Computed values

GeSi4Sn (space group I-4m2), (001) in-plane biaxial strain of -2.25% / DFT-LDA / volume 21.5 Å³ per atom
ordered InP0.2As0.2Sb0.6 (space group R3m) / r2SCAN meta-GGA / volume 31.9 Å³ per atom
N3Nb2Ti2 (space group I4/mmm) / r2SCAN+SOC / volume 11.3 Å³ per atom
Co3S4V (space group P-43m) / HISS / volume 16.6 Å³ per atom
B6TaW2 (space group R-3m), uniaxial [11-20] strain of -1.5% / r2SCAN meta-GGA / volume 8.8 Å³ per atom
CN2Ti6Zr3 (space group C2/m) / DFT-LDA / volume 14.6 Å³ per atom
O5SiV2 (space group I41/amd) / MACE-MPA-0 (machine-learned potential) / volume 11.6 Å³ per atom
AgF6Sn (space group P-1), (001) in-plane biaxial strain of +1.5% / DFT (PBEsol) (remark: doubtful: two programs disagree under PBEsol) / volume 15.7 Å³ per atom [lab value: unstrained AgF6Sn (P-1): volume = 14.73 Å³/atom (diffraction)]
ordered Rb3AuI0.5Br1.5 (space group C2) / PET-MAD-S 1.6+D3(BJ) (machine-learned potential) / volume 41.8 Å³ per atom
AsAuRb2 (space group Cmcm) / r2SCAN+rVV10 / volume 31.8 Å³ per atom
Ag2Se (space group P212121) / DFT (PBEsol) / volume 19.0 Å³ per atom [lab value: volume = 19.80 Å³/atom (diffraction)]
CaN2Zr (space group R-3m), (0001) in-plane biaxial strain of +0.5% / DFT (PBEsol) / volume 13.1 Å³ per atom
Al2InP3 (space group P3m1) / PET-OMat-S (machine-learned potential) / volume 22.6 Å³ per atom
AuCuV2 (space group P4mm) / AM05 / volume 13.6 Å³ per atom
ordered Zn0.6Cd0.4S0.4Te0.6 (space group Cm) / DFT (PBEsol) / volume 26.4 Å³ per atom
Cu5InF8 (space group I-4) / SevenNet-0 (machine-learned potential) / volume 13.8 Å³ per atom
Ca2SSe2Sr (space group Immm), (001) in-plane biaxial strain of -2.4% / PET-MAD-S 1.6 (machine-learned potential) / volume 25.8 Å³ per atom
Pb4Se2SnTe3 (space group R3m), (0001) in-plane biaxial strain of -1.5% / HSEsol+SOC / volume 30.2 Å³ per atom
nickel monotelluride (space group R-3m) / rVV10 / volume 20.9 Å³ per atom [lab value: NiTe (P63/mmc): volume = 18.45 Å³/atom (diffraction)]
Rb3CdH5 (space group I4/mcm), +1.6% biaxial strain in the (001) plane / r2SCAN meta-GGA / volume 21.8 Å³ per atom
F4INO (space group I4cm), under 3 GPa / rVV10 / volume 14.6 Å³ per atom
ordered Cd0.25Zn0.5Hg0.25Se0.25Te0.75 (space group Cm) / r2SCAN+D3(BJ) / volume 29.7 Å³ per atom
BaSi6Y2 (space group R-3m) / DFT-LDA / volume 19.9 Å³ per atom
Cl4K2O2Ru (space group I4/mmm) / MACE-MPA-0 (machine-learned potential) / volume 28.0 Å³ per atom